## orthorhombic Ti3VN4 (Cmmm), -1.5% equibiaxial strain in (001)
rMS-RPBEl results
DOS within ~0.2 eV of EF: 0.463 states/eV per atom
ΔE vs. the undeformed cell: 8.881 meV per atom
average of the two in-plane principal stresses (tension taken as positive): -9.193 GPa

## rhombohedral V6CSb (R-3)
r²SCAN results
DOS within ~0.2 eV of EF: 0.890 states/eV per atom

## triclinic CuFeBr2I2 (P1), +2% equibiaxial strain in (010)
HSE06 results
calculated band gap Eg: 2.04 eV

## orthorhombic Mg3MoN3 (Cmcm)
PET-OMAD-S (machine-learned potential) results
minimum optical phonon frequency ω_min at the Γ point (imaginary modes negative): 140.7 1/cm

## rhombohedral SmSI (R-3m)
HLE17 results
net magnetic moment μ: 1.67 μB/atom

## ZrHg2Sb (I-4m2), -0.8% biaxial strain in the (001) plane
LDA results
volume per atom: 20.9 A^3/atom

## trigonal Hf2Sn3S2Se8 (P3m1)
rev-vdW-DF2 results
ΔHf: -0.79 eV atom⁻¹

## TiGaPt10P2 (I4/mmm)
optPBE-vdW results
DOS within ~0.4 eV of EF: 0.467 states/eV per atom

## trigonal CoAuCuBi3 (P-3m1), lattice fixed to that of CoAuCuSn3
r²SCAN results
average nearest-neighbor distance: 2.608 angstrom
mean distance between the bismuth site and the 6 closest atoms: 2.710 angstrom

## orthorhombic Ta3W3Mo2 (Immm), +2.4% strain along the [001] axis, no transverse cell relaxation
HISS results
calculated band gap Eg: 0.00 eV

## cubic NaScRuH6 (F-43m), lattice fixed to that of NaLaRuH6
PBEsol results
remark: doubtful
harmonic average of the effective mass of holes over crystal directions: 8.116 m0

## C7H3F2N (P21/m), at 3 GPa
r2SCAN+D3(BJ) results
minimum optical phonon frequency ω_min at the Γ point (imaginary modes negative): 49.45 1/cm

## Ag2CdSiS3Te (Pc)
PET-OMat-S (machine-learned potential) results
volume per atom: 25.5 A^3/atom

## L12 Pd3Sn (Pm-3m), -1% equibiaxial strain in (001)
TM results
volume per atom: 15.7 A^3/atom
observed: unstrained Pd3Sn (Pm-3m): volume 15.61 Å³/atom (diffraction)

## monoclinic Cu2GeTe3 (Cm)
r²SCAN results
volume per atom: 27.0 A^3/atom

## tetragonal Cs2ScI5 (P4/mmm)
optB86b-vdW results
remark: doubtful
electron effective mass: 3.01 m0

## AgCuAl2S4 (I-42m)
SCAN results
electron effective mass: 0.24 m0

## tetragonal BaAg2SnSi (I4mm)
PET-OMat-S (machine-learned potential) results
elastic constant C44: 32.62 GPa
Poisson's ratio (Voigt–Reuss–Hill average): 0.283
longitudinal wave speed cL in a polycrystal: 3.608 km s⁻¹
polycrystalline shear wave velocity: 1.986 km s⁻¹
ΘD (elastic): 225.9 K

## trigonal Rh4NiCu5 (P3m1), -0.5% equibiaxial strain in (0001)
HSE06 results
net magnetic moment μ: 0.21 μB/atom

## Y2Al3GaN6 (P4mm), at 5 GPa
LDA results
calculated band gap Eg: 0.00 eV

## Cr3Au (Pm-3n)
AM05 results
ΔHf: 0.30 eV atom⁻¹

## Sc3AuIn2 (P4/mmm)
SOGGA results
B0: 86 GPa

## tetragonal VRu3 (I4/mmm)
optPBE-vdW results
ΔHf: -0.07 eV atom⁻¹

## hexagonal La6InGa (P-6m2), 2 GPa
HLE17 results
DOS within ~0.2 eV of EF: 2.065 states/eV per atom

## trigonal Mn2Ga3 (P-3m1), biaxially strained by -3.6% in the (0001) plane, cell otherwise fixed
MS2 results
calculated band gap Eg: 0.00 eV

## orthorhombic Rh2Ni3 (Immm), +1.5% equibiaxial strain in (001)
r²SCAN results
remark: doubtful
net magnetic moment μ: 0.88 μB/atom

## orthorhombic RuCoNiCu2Al5 (Amm2), uniaxial strain ∥ [001]: -3.6%
rev-vdW-DF2 results
net magnetic moment μ: 0.00 μB/atom

## cubic TiS2 (Pa-3)
rSCAN results
DOS within ~0.4 eV of EF: 0.530 states/eV per atom

## trigonal Co3Al2Si (P-3m1)
r²SCAN results
calculated band gap Eg: 0.00 eV

## monoclinic Ge3Si (C2/m), +1.5% strain along the [100] axis, no transverse cell relaxation
HSE06@PBE results
calculated smallest valence-to-conduction band gap at the same k-point: 1.079 eV

## ilmenite-type ZnSiO3 (R-3), +2% biaxial strain in the (10-10) plane
rigid-ion Morse (force field) results
volume per atom: 9.3 A^3/atom
observed: unstrained ZnSiO3 (C2/c): volume 11.05 Å³/atom (diffraction)

## cubic Sn3PbTe4 (Pm-3m)
optB88-vdW results
remark: doubtful: it includes the strain energy of another functional's geometry
ΔHf: -0.34 eV atom⁻¹